Compound; Symmetry; Case; expt.; Functional; Remark; Result
tetragonal RuPdNi₂; P4/mmm, tetragonal; -; -; hybrid DFT (HSE06); doubtful: a missing or small moment may come from starting with too little spin, or none; "DOS within ~0.2 eV of EF 0.907 states/eV per atom; Fermi velocity averaged over the Fermi surface 4.289 10⁵ m/s; G_VRH 92.05 GPa; modulus of elasticity (Hill average) 244.1 GPa; C11 328.4 GPa; C12 173.2 GPa"
α-AgGaO₂; R3̄m, rhombohedral; -; -; DFT (LDA); -; ΔEf -1.51 eV per atom
tetragonal PtAu₂In; P4/mmm, tetragonal; -; -; mBEEF; -; "DOS within ~0.2 eV of EF 0.450 states/eV per atom; Fermi velocity averaged over the Fermi surface 6.775 10⁵ m/s"
orthorhombic BaCu₃O₄; Cmmm, orthorhombic; -; -; DFT (r2SCAN); -; ΔEf -1.31 eV per atom
α-AlAsO₄; -; +1.5% biaxial strain in the (0001) plane; -; PET-OMat-S (machine-learned potential); -; "elastic strain energy 1.236 meV per atom; average in-plane stress (σxx + σyy)/2 (tensile > 0) 0.886 GPa"
monoclinic Ca₂FeCo₃Si₂P₂; C2, monoclinic; +1.2% biaxial strain in the (001) plane; -; DFT (r2SCAN); -; volume per atom 14.5 Å³ per atom
WC; Fm-3m; -; WC (P-6m2): volume 10.32 Å³/atom (diffraction); hybrid DFT (HSE06); -; volume per atom 10.2 Å³ per atom
orthorhombic Ir₂PtCu₂Al₃; Cmm2, orthorhombic; -; -; PET-MAD-S 1.6 (machine-learned potential); -; "G_VRH 62.91 GPa; modulus of elasticity (Hill average) 169.9 GPa; Voigt-Reuss-Hill Poisson ratio ν_VRH 0.350; longitudinal wave velocity of the polycrystalline aggregate 4.772 km/s; speed of sound (shear waves, polycrystal) 2.289 km/s; Debye temperature from elastic constants 320.9 K"
K4SiGeP4; I222; -; -; DFT-PBEsol; -; "speed of sound (shear waves, polycrystal) 2.334 km/s; Debye temperature from elastic constants 257.7 K"
MgTaN2; R-3m; -; -; WC; -; "DOS within ~0.2 eV of EF 0.258 states/eV per atom; Fermi velocity averaged over the Fermi surface 6.759 10⁵ m/s"
Y₂C electride; R3̄m, rhombohedral; -1.6% biaxial strain in the (0001) plane; unstrained Y2C (R-3m): band gap 0 eV (metallic, no gap); DFT (LDA); -; calculated VBM–CBM gap 0.00 eV
trigonal HfZrPtS₆; P3m1, trigonal; +0.75% biaxial strain in the (0001) plane; -; r2SCAN+D3(BJ); -; lattice strain perpendicular to the (0001) planes -0.513 %
orthorhombic SrTlAlTeSe₃; Aem2, orthorhombic; -; -; r2SCAN+D3(BJ)-ATM+SOC; doubtful: it includes the strain energy of another functional's geometry; ΔEf -1.06 eV per atom
trigonal MgPb₂Se₃; P3̄m1, trigonal; +2.4% biaxial strain in the (0001) plane; -; PET-OMat-S (machine-learned potential); -; volume per atom 27.6 Å³ per atom
rhombohedral Sr₂ScSbO₆; R3̄, rhombohedral; -; -; DFT (r2SCAN); -; "lowest optical phonon frequency at Γ (imaginary shown as negative) 15.36 cm-1; ε∞ (isotropic average) 3.895; isotropically averaged refractive index n(λ → ∞) 1.974; linear birefringence (e-ray index minus o-ray index) -0.017"
monoclinic KRbIn₂As₂O; Cm, monoclinic; -; -; DFT-PBEsol; without LO-TO splitting; maximum zone-center phonon frequency (no LO-TO splitting) 563 cm-1
monoclinic V₃GaO₈; Cm, monoclinic; -; -; DFT-PBEsol; -; largest atomic spin magnetic moment 0.718 μ_B
cubic MgLu₃N; Pm3̄m, cubic; -; -; DFT (LDA); -; lowest optical phonon frequency at Γ (imaginary shown as negative) 91.44 cm-1
Cs2TiSe3; Cmcm; +2% biaxial strain in the (010) plane, other dimensions held; -; hybrid DFT (HSE06); without LO-TO splitting; maximum zone-center phonon frequency (no LO-TO splitting) 359 cm-1
RbK4AuSb2; R-3m; -; -; DFT-PBEsol; -; ΔEf -0.46 eV per atom
monoclinic SiO₂; P2₁, monoclinic; at 8 GPa; SiO2 (quartz, P3121) at ambient pressure: band gap 9.0 eV (approximate); DFT-PBEsol; -; calculated VBM–CBM gap 5.85 eV
Ba2SH2; P-3m1; at 4.5 GPa; -; r2SCAN+D3(BJ); without LO-TO splitting; maximum zone-center phonon frequency (no LO-TO splitting) 849 cm-1
orthorhombic In₅As₃SO₂; Pmm2, orthorhombic; -; -; hybrid DFT (HSE06); doubtful: it includes the strain energy of another functional's geometry; E_mix (ref. In₅As₃S₃ and In₅As₃O₃, both Pmm2) 32.60 meV per atom
rhombohedral In₄Al₃P₄Sb₃; R3m, rhombohedral; -; -; PET-MAD-S 1.6 (machine-learned potential); -; "G_VRH 27.99 GPa; modulus of elasticity (Hill average) 72.35 GPa; C11 99.97 GPa; C12 39.61 GPa; C13 32.45 GPa; C33 114.4 GPa"